PbSi7 (R3m, rhombohedral)
functional: PET-OMat-S (machine-learned potential)
lowest zone-centre optic mode frequency (negative when imaginary): 45.30 1/cm

S (P3221)
functional: vdW-DF
volume per atom: 26.1 Å3/atom
lab value: S (Fddd): volume 25.78 Å³/atom (diffraction)

In2CuPS2 (I-4m2, tetragonal), at 6 GPa
functional: DFT (PBEsol)
unit cell dimension a: 3.929 Å
c-axis length: 16.14 Å
crystal density: 5.175 g/cc
mean distance to the closest neighbouring atom: 2.350 Å
minimum first-shell distance around In: 2.451 Å
maximum first-shell In–neighbour separation r_max: 2.460 Å

monoclinic HfO2 (P21/c), -1.5% uniaxial strain along [100]
functional: SevenNet-l3i5 (machine-learned potential)
volume per atom: 11.6 Å3/atom
lab value: unstrained HfO2 (P21/c): volume 11.53 Å³/atom (diffraction)

NiPdPtFe (Pmmm, orthorhombic), -1.2% biaxial strain in the (010) plane
functional: DFT (PBE)
net magnetization: 1.17 Bohr magnetons per atom

Cr3V9B8 (P2/m, monoclinic)
functional: DFT (PBE)
formation enthalpy: -0.70 eV atom⁻¹

AlCoAgTi (Pmmm, orthorhombic), on the lattice of TiRhCoAl
functional: DFT (PBEsol)
average DOS within approximately ±0.2 eV of the Fermi level: 0.896 states/eV per atom
mean carrier speed at the Fermi energy: 3.062 10⁵ m/s
largest atomic spin magnetic moment: 0.000 μ_B
ħω_p (directional average): 4.645 eV
direction-averaged ρλ: 8.380 10⁻¹⁶ Ω m²

ordered PbZr0.5Ti0.5O3 (I4mm, tetragonal)
functional: r²SCAN+rVV10
calculated E_g (direct): 2.990 eV

InLiCs2Cl6 (R-3m, rhombohedral)
functional: mBJ
electron band mass: 1.17 m0

VNbN2 (Imm2, orthorhombic)
functional: DFT (PBE)
average DOS within approximately ±0.4 eV of the Fermi level: 0.187 states/eV per atom
total energy with respect to the Pmm2-ordered phase: -17.81 meV/atom

GaN, -1.5% uniaxial strain along [0001], other dimensions held
functional: DFT (PBEsol)
lowest zone-centre optic mode frequency (negative when imaginary): 135.9 1/cm
mean electronic dielectric constant ε_∞: 5.768
isotropically averaged refractive index n(λ → ∞): 2.402
birefringence (n_e − n_o): 0.024
lab value: unstrained GaN (hexagonal, P63mc): electronic permittivity 5.35 (298 K); unstrained GaN (wurtzite, P63mc): refractive index 2.5 (298 K, near band gap energy)

NbTaS5 (P1, triclinic)
functional: DFT (PBEsol)
volume per atom: 22.4 Å3/atom

Si6GeC5 (P31m), -3% uniaxial strain along [11-20]
functional: LAK
electron band mass: 0.33 m0

W3Ta (Ama2, orthorhombic), +2.25% uniaxial strain along [001]
functional: DFT (PBE)
unit cell dimension a: 5.114 Å
b: 7.161 Å
c-axis length: 7.423 Å
crystal density: 17.89 g/cc
mean distance to the closest neighbouring atom: 2.630 Å
minimum first-shell distance around W: 2.557 Å

Mn2Ni4ZnGe (C2/m)
functional: SCAN
remark: doubtful: it includes the strain energy of another functional's geometry
formation enthalpy: -0.32 eV atom⁻¹

ordered Sc0.5Al1.5BN3 (P3m1, trigonal)
functional: DFT (PBE)
unit cell dimension a: 3.019 Å
c-axis length: 14.82 Å
crystal density: 3.287 g/cc
mean distance to the closest neighbouring atom: 1.752 Å
minimum first-shell distance around Al: 1.857 Å
maximum first-shell Al–neighbour separation r_max: 1.913 Å

Mn2La2O7 (Fd-3m, cubic)
functional: DFT (PBEsol)
electron band mass: 1.18 m0

AlScIn2As4 (P3m1, trigonal)
functional: DFT (PBEsol)
harmonic average of the effective mass of holes over crystal directions: 0.188 m0

VIr3O8 (Cmmm, orthorhombic)
functional: revTPSS
calculated band gap: 0.00 eV

ZnO (P42/mnm)
functional: DFT-LDA
shear modulus (VRH average): 27.71 GPa
Hill Young's modulus E_H: 78.41 GPa
total energy per atom referenced to the wurtzite (B4) structure: 48.12 meV/atom
lab value: ZnO (P63mc): Young's modulus 120 GPa (303 K); ZnO (hexagonal, P63mc): shear modulus 45 GPa (polycrystal, 293 K)

alpha-AlNaO2 (R-3m, rhombohedral), +2.4% biaxial strain in the (0001) plane, other dimensions held
functional: GW (G0W0 from PBEsol)
calculated band gap: 6.76 eV

ordered In0.5Ga0.25Al0.25P (P-4m2, tetragonal), -0.5% biaxial strain in the (001) plane
functional: HSE06@PBE
calculated band gap: 2.08 eV
lab value: unstrained In0.5Ga0.25Al0.25P (alloy, F-43m): band gap 2.25 eV (disordered alloy, at direct-indirect crossover composition)

ordered Cd0.5Hg0.5Te (P3m1, trigonal), +2% biaxial strain in the (0001) plane
functional: Stillinger-Weber (force field)
remark: without LO-TO splitting
highest-frequency Γ mode without LO–TO splitting: 194 1/cm

ordered Zr0.5Ti0.5O2 (Pc, monoclinic), -3.6% biaxial strain in the (010) plane
functional: HSE06 hybrid DFT
calculated E_g (direct): 4.460 eV
lab value: unstrained Zr0.5Ti0.5O2 (alloy, Pbcn): band gap 3.65 eV (diffuse reflectance at room temperature)

B3NAs2 (P3m1, trigonal)
functional: GFN1-xTB (tight binding)
volume per atom: 10.9 Å3/atom

ReWS4, nanosheet
functional: DFT-LDA
average DOS within approximately ±0.2 eV of the Fermi level: 0.492 states/eV per atom

Zn3Se2Te (P6_3mc, hexagonal)
functional: DFT (PBEsol)
formation enthalpy: -0.55 eV atom⁻¹

MoTaTe4 (P-6m2)
functional: DFT (PBE)
remark: doubtful: it includes the strain energy of another functional's geometry
formation enthalpy: -0.31 eV atom⁻¹

AgF (Pm-3m), +1% biaxial strain in the (001) plane
functional: DFT-LDA
lowest zone-centre optic mode frequency (negative when imaginary): 165.9 1/cm

LiY6Ca (P-6m2, hexagonal)
functional: r2SCAN meta-GGA
calculated band gap: 0.00 eV

PbNbS2 (P6_3/mmc, hexagonal)
functional: PBE+SOC
calculated band gap: 0.00 eV

Rh
functional: LDA (VWN)
average DOS within approximately ±0.4 eV of the Fermi level: 1.448 states/eV per atom